Formula, Space group, Theory, Result, experiment
ScTlS2, P-3m1, DFT-HSE06, calculated VBM–CBM gap 0.7 eV, ScTlS2 (P63/mmc): band gap = 1.51 eV (optical)
Mo2SrAs2, I4/mmm, DFT-r2SCAN, enthalpy of formation -0.6 eV/atom, -